1. RhAs2 in P21/c: MACE-MPA-0 (machine-learned potential) formation energy -0.50 eV/atom
2. SrCaMgAsSb in Cmc21: DFT-r2SCAN formation energy -1.21 eV/atom
3. Bi2ZnRa2 in Ibam: DFT-r2SCAN (remark: doubtful: it includes the strain energy of another functional's geometry) formation energy -0.83 eV/atom
4. ScZnSn in Pnma: DFT-HSE06 (remark: doubtful: it includes the strain energy of another functional's geometry) formation energy -0.47 eV/atom
5. CsRbH2Cl4 in I422: DFT-r2SCAN formation energy -1.46 eV/atom
6. Ti5Si4 in P41212: AM05 (remark: doubtful: it includes the strain energy of another functional's geometry) formation energy -0.88 eV/atom [experimental value: formation enthalpy -683 kJ/mol (mass spectrometry)]
7. ordered Mg0.5Zn1.5CuO3 in P31m: DFT-PBEsol formation energy -1.27 eV/atom
8. Ca6Cu14MgZn2Ag in R3m: DFT-r2SCAN formation energy -0.11 eV/atom
9. CdK2P2O7 in C2/c: DFT-r2SCAN formation energy -2.38 eV/atom
10. AlZn4Sc5 in P4/mmm: DFT-HSE06 (remark: doubtful: it includes the strain energy of another functional's geometry) formation energy -0.43 eV/atom
11. GaNb in I41/amd: DFT-HSE06 (remark: doubtful: it includes the strain energy of another functional's geometry) formation energy -0.42 eV/atom
12. HfLa2CaO6 in P21/c: BEEF-vdW (remark: doubtful: it includes the strain energy of another functional's geometry) formation energy -3.51 eV/atom